Computed values

tetragonal TiCo2Al (No. 123) by PBE => E_f -0.53 eV atom⁻¹ [measured: TiCo2Al (Fm-3m): formation enthalpy -220 kJ/mol, or -0.57 eV/atom (powder, 298 K, high-temperature direct synthesis calorimetry)]
tetragonal Rb4FeSbCl12 (No. 123), (001) biaxial strain, ε = -3% by PBE => magnetic moment per atom 0.27 μB per atom
rhombohedral CdCl2 (No. 166), (0001) biaxial strain, ε∥ = +4.5%, ε⊥ = 0 by PBE+D3(BJ) => lowest Γ-point phonon frequency excluding acoustic modes (imaginary reported as negative) 120.1 cm⁻¹, average high-frequency dielectric constant 3.328, isotropically averaged refractive index n(λ → ∞) 1.824, birefringence (ne − no) -0.218 [measured: unstrained CdCl2 (R-3m): refractive index 1.714 (at 589 nm, least principal value)]
1T-HfSe2 (P-3m1) by optB86b-vdW => atomic volume 24.9 Å³ per atom
orthorhombic Mo2O3S3 (No. 35) by PET-OMat-S+D3(BJ) (machine-learned potential) (remark: doubtful: it relaxed to a cell whose proportions differ from the given one's by over 8%) => lowest Γ-point phonon frequency excluding acoustic modes (imaginary reported as negative) -112.9 cm⁻¹
hexagonal Mg5In (No. 189), (0001) biaxial strain, ε = +2.4% by PBE => lattice constant a 5.690 Å, unit-cell edge length c 5.060 Å, density ρ 2.766 g/cm3, mean NN distance 3.161 Å, shortest bond length from In to its first coordination sphere 3.161 Å, largest In–ligand distance in the first coordination shell 3.285 Å
Ga3AlN4 (Cm), +2% biaxial strain in the (001) plane by GFN1-xTB (tight binding) => elastic strain energy 5.352 meV/atom, ⟨σ∥⟩ (tension positive) 3.284 GPa
trigonal EuZn2PAs (No. 156) by SevenNet-0 (machine-learned potential) => E_f -0.73 eV atom⁻¹